Computed values

With r2SCAN+rVV10, we obtain for Ta3RhH in Ama2 a volume per atom of 14.0 Å³ per atom.
With r2SCAN+rVV10, we obtain for Mg2Cd2Nb2O9 in P-3c1 a volume per atom of 11.8 Å³ per atom.
Calculations on BaHgF4 in R-3m with r2SCAN yield a volume per atom of 16.9 Å³ per atom.
Calculations on Na3As-type Rb3Sb with r2SCAN yield a volume per atom of 49.3 Å³ per atom.
Calculations on KNaZnPb in P21/m with r2SCAN+rVV10 yield a volume per atom of 30.6 Å³ per atom.
With r2SCAN+rVV10, we obtain for RbAu2NbS4 in I222 a volume per atom of 26.3 Å³ per atom.
With r2SCAN, we obtain for LiPdSn4 in I4/mcm a volume per atom of 22.0 Å³ per atom.
With r2SCAN+rVV10, we obtain for ordered Rb0.5K0.5I in Fm-3m a volume per atom of 40.0 Å³ per atom.
With r2SCAN, we obtain for NbMoSeS2 in P-1 a volume per atom of 18.4 Å³ per atom.
With r2SCAN+rVV10, we obtain for Hg3SbF6 in P-3m1 a volume per atom of 17.7 Å³ per atom.
Calculations on KCu2As in P4/nmm with r2SCAN yield a volume per atom of 23.4 Å³ per atom.
With r2SCAN+rVV10, we obtain for CsBeI3 in Immm a volume per atom of 39.8 Å³ per atom.
Calculations on ThSnCl8 in C2 with r2SCAN+rVV10 yield a volume per atom of 26.3 Å³ per atom.
With r2SCAN, we obtain for LaFeAsO in P4/nmm a volume per atom of 18.3 Å³ per atom. As measured, LaFeAsO (P4/nmm) has a volume of 17.79 Å³/atom (diffraction).
With r2SCAN+rVV10, we obtain for Na2CdTiS4 in I-4 a volume per atom of 25.3 Å³ per atom.
With r2SCAN, we obtain for Hf3N4 in C2/m a volume per atom of 13.1 Å³ per atom. In experiments on Hf3N4 (I-43d), the volume is 10.75 Å³/atom (diffraction).